Q: What does r2SCAN+rVV10 give for LuNbO3 [Pnma]?
A: The highest magnetic moment on any atom is 0.67 μ_B, the saturation magnetization is 0.00 T and the E(lowest non-FM order) − E(FM) is -110 meV per magnetic atom.

Task: estimate the r2SCAN+rVV10 result for the thallium copper selenide TlCu3Se2 [C2/m].
Answer: net spin moment 0.00 μB per atom

Task: estimate the DFT-r2SCAN result for the bismuth indium oxide Bi2InO5 [Pnma].
Answer: E_form -1.30 eV per atom

Q: What does DFT-r2SCAN give for the barium cobalt nitride BaCoN [Pnma]?
A: The mean atomic volume is 20.7 Å3/atom.

Q: What does DFT-r2SCAN give for the yttrium copper telluride Y4CuTe4 [Pnma]?
A: The E_form is -1.23 eV per atom.

Q: What does Boltzmann equation in r2SCAN+rVV10 give for I2MgSb2 [P-3m1] (temperature: 300)?
A: The average κL at 300 K (BTE, r2SCAN) is 4.19 W/(m K), the minimum principal component of κph(300 K) from the BTE at the r²SCAN level is 0.55 W/(m K), the lattice thermal conductivity anisotropy ratio κ_max/κ_min at 300 K (BTE, r2SCAN) is 10.83, the average phonon broadening relative to mode frequency at 300 K from the BTE with the r2SCAN functional is 3.67 % and the r2SCAN BTE coherent share of κ_lat at 300 K is 1.40 %.

Task: estimate the r2SCAN+rVV10 result for I2MgN2Zn3 [Pbca].
Answer: ρ_calc 5.14 g cm⁻³, energy above the convex hull of competing phases 21 meV/atom and cohesive energy (E_coh) 2.93 eV per atom

Q: What does a fit to the RPA's screening (on r2SCAN's bands) give for the potassium magnesium chloride K6MgCl8 [P63/mmc]?
A: The screening wavenumber is 1.25 Å⁻¹.

Task: estimate the DFT-r2SCAN result for Mg2SiB6 [P6/mmm].
Answer: difference in reflectivity between polarization directions at a wavelength of 633 nm 23 points

Task: estimate the DFT-r2SCAN result for the titanium tantalum nitride Ti7TaN8 [Fm-3m].
Answer: E_form -1.84 eV per atom

Task: estimate the DFT-r2SCAN result for LiTi5C4O2 [P-3m1].
Answer: ρ_calc 4.60 g cm⁻³, energy above the convex hull of competing phases -1 meV/atom, cohesive energy (E_coh) 6.73 eV per atom and density of states at the Fermi energy 0.10 per eV per atom

Q: What does r2SCAN+rVV10 give for the (11-20) surface of NdInO3 [P63cm] (remark: 4f levels left out)?
A: The ionization energy is 5.80 eV.

Task: estimate the r2SCAN+rVV10 result for a (0001)-oriented surface of silver bismuth telluride AgBi5Te2 [R-3m].
Answer: surface formation energy 0.23 J/m2

Q: What does DFT-HSE06 give for Br2H2MgSi2 [R-3m]?
A: The computed Eg^dir is 3.18 eV.

Q: What does DFT-r2SCAN give for a (21-30)-oriented surface of MoZn2 intermetallic [P63/mmc]?
A: The surface formation energy is 1.97 J/m2.

Q: What does DFT-r2SCAN give for BeCu2GeSe4 [I-42m]?
A: The net spin moment is 0.00 μB per atom.

Q: What does r2SCAN+rVV10 give for a (114)-oriented surface of CsAu2 intermetallic [Immm]?
A: The work function φ is 2.85 eV.

Experimentally, Ba2NiTeO6 (12-layer polytype, R-3m) has a bulk modulus of 102 GPa (powder, synchrotron XRD in diamond anvil cell).
Q: What does r2SCAN+U give for Ba2NiTeO6 [P-3m1]?
A: The compression modulus is 121 GPa.

Task: estimate the r2SCAN+U result for the manganese iridium oxide Mn7IrO16 [Cmmm].
Answer: E_form -1.72 eV per atom

Q: What does Boltzmann equation in r2SCAN+D4 give for CdI2-type silicon(IV) sulfide (temperature: 300)?
A: The average κL at 300 K (BTE, r2SCAN) is 25.18 W/(m K), the minimum over directions of the lattice thermal conductivity (LTC) at 300 K using r²SCAN with a dispersion correction is 2.86 W/(m K), the lattice thermal conductivity anisotropy ratio κ_max/κ_min at 300 K (BTE, r2SCAN) is 12.69, the mean fractional phonon linewidth ⟨Γ/ω⟩ at T = 300 K from vdW-corrected r²SCAN is 1.0 % and the r2SCAN BTE coherent share of κ_lat at 300 K is 0.56 %.

Task: estimate the DFT-r2SCAN result for HgIrRu3Sb9Te3 [R3].
Answer: shear modulus 67 GPa and modulus of elasticity in tension 164 GPa

Q: What does DFT-r2SCAN give for AlC2Si [P-4m2]?
A: The shear modulus is 104 GPa and the modulus of elasticity in tension is 262 GPa.

Task: estimate the r2SCAN+rVV10 result for the rubidium strontium tin antimonide RbSr10SnSb9 [Iba2].
Answer: mean atomic volume 34.5 Å3/atom

Q: What does optB86b-vdW give for cadmium perrhenate [P-3m1]?
A: The E_form is -1.65 eV per atom.